Calculated properties

TaNb2N3 (space group P-6m2), O substituting for N (next to 6 Nb), 16.7% O; r²SCAN; cell parameter a: 2.940 Å; cell parameter along the c axis: 8.733 Å; doped-site bond distance d<sub>avg</sub>, averaged over the 6 nearest neighbours: 2.290 Å; relative change in volume per atom: 0.602 %
Zr<sub>4</sub>CN<sub>3</sub> (space group Pm-3m); PBEsol; cell parameter a: 4.584 Å; volumetric mass density: 7.220 g/cm^3; ⟨d<sub>NN</sub>⟩: 2.292 Å; average distance between Zr and its 6 nearest neighbours: 2.292 Å
Lu2S3 (space group R-3c); PBEsol; cell parameter a: 6.668 Å; cell parameter along the c axis: 18.02 Å; volumetric mass density: 6.408 g/cm^3; ⟨d<sub>NN</sub>⟩: 2.628 Å; min. internuclear distance: 2.628 Å [measured: a = 6.722, c = 18.16 Å (ε, Al2O3 structure), density = 6.25 g/cm³ (corundum, X-ray density, X-ray diffraction)]
Na2Cu4S3 (space group C2/m); r²SCAN; cell parameter a: 15.96 Å; unit-cell edge length b: 3.798 Å; cell parameter along the c axis: 10.20 Å [measured: a = 15.63, b = 3.86, c = 10.33 Å (diffraction, on the paper's own axes)]
Zr2TaC (space group P63/mmc), O substituting for C, 25% O; r²SCAN; cell parameter a: 3.206 Å; cell parameter along the c axis: 15.46 Å; doped-site bond distance d<sub>avg</sub>, averaged over the 6 nearest neighbours: 2.308 Å; relative change in volume per atom: -0.907 %
Ni4GeSi3 (space group R3), Al substituting for Ge, 1 in 4; PBEsol; cell parameter a: 6.345 Å; cell parameter along the c axis: 7.887 Å; doped-site bond distance d<sub>avg</sub>, averaged over the 7 nearest neighbours: 2.450 Å; relative change in volume per atom: -0.613 %
In<sub>3</sub>GaAs<sub>3</sub>Bi (space group Amm2), S atom occupying an As lattice site (next to 2 Ga and 2 In), 1 in every 12 substituted; r²SCAN; cell parameter a: 4.386 Å; unit-cell edge length b: 8.716 Å; cell parameter along the c axis: 12.38 Å; doped-site bond distance d<sub>avg</sub>, averaged over the 4 nearest neighbours: 2.695 Å; relative change in volume per atom: 0.643 %
IrO<sub>2</sub>, (100) surface slab, with a thickness of about 11 Å; PBEsol; cell parameter a: 3.156 Å; unit-cell edge length b: 4.479 Å; ⟨d<sub>NN</sub>⟩: 1.956 Å; thickness t measured between outermost atomic centres: 10.94 Å
NiAs-type ScTe (space group P63/mmc), V substituting for Sc, under +1% of biaxial strain in the (0001) plane, 1 in 18; PBEsol; cell parameter a: 4.083 Å; cell parameter along the c axis: 6.812 Å; doped-site bond distance d<sub>avg</sub>, averaged over the 6 nearest neighbours: 2.829 Å; relative change in volume per atom: -0.757 %
stannite-type Cu<sub>2</sub>MnSnS<sub>4</sub>; PBEsol; cell parameter a: 5.415 Å; cell parameter along the c axis: 10.68 Å [measured: a = 5.514, c = 10.789 Å (single crystal, 15.2 K, single-crystal neutron diffraction)]
BeTeO<sub>4</sub> (space group I-4); r²SCAN; cell parameter a: 4.911 Å; cell parameter along the c axis: 7.362 Å
HfZrSnSe<sub>6</sub> (space group P3m1), Bi atom occupying a Se lattice site (site 6 of 6), 1 in every 24 substituted; PBE+D3(BJ); cell parameter a: 3.755 Å; cell parameter along the c axis: 18.35 Å; doped-site bond distance d<sub>avg</sub>, averaged over the 3 nearest neighbours: 3.035 Å; relative change in volume per atom: 0.497 %